Computed values

When ordered AlP<sub>0.5</sub>As<sub>0.5</sub> [No. 31] (+2.4% strain along the [010] axis, no transverse cell relaxation) is calculated with evGW0@r2SCAN, the calculated band gap is 2.35 eV.
When Ti2MnSe3S3 [Cm] is calculated with HSE06 hybrid DFT, the calculated band gap is 0.00 eV.
When WNiCoCu [No. 216] (keeping the WRhCoCu lattice) is calculated with PBEsol+DMFT, the calculated band gap is 0.00 eV.
We ran HSE06 hybrid DFT on Zn<sub>3</sub>Sn<sub>2</sub>Se<sub>5</sub> [No. 139] and found that its calculated band gap is 0.00 eV.
We ran HSE06+D3(BJ) on NS<sub>2</sub> [No. 102] and found that its calculated band gap is 2.15 eV.
In experiments on C22F14 (P21/c), the band gap is 2.5 eV (film, 10 nm). When C<sub>22</sub>F<sub>14</sub> [No. 12] (at 4 GPa) is calculated with HSE06+D3, the calculated band gap is 2.97 eV.
When Co<sub>4</sub>Ge [No. 15] (nonmagnetic calculation) is calculated with DFT (PBEsol), the calculated band gap is 0.00 eV.
When MoNi<sub>3</sub> [No. 223] is calculated with HSE06 hybrid DFT, the calculated band gap is 0.00 eV.